DFT results

Formula & Space group & expt. & Method & B0 [GPa] \\
\hline
MnPSe3 (manganese phosphorus triselenide) & C2/m, monoclinic & MnPSe3 (R-3): bulk modulus = 35 GPa (powder, high-pressure XRD equation of state) & r2SCAN+rVV10 & 29 \\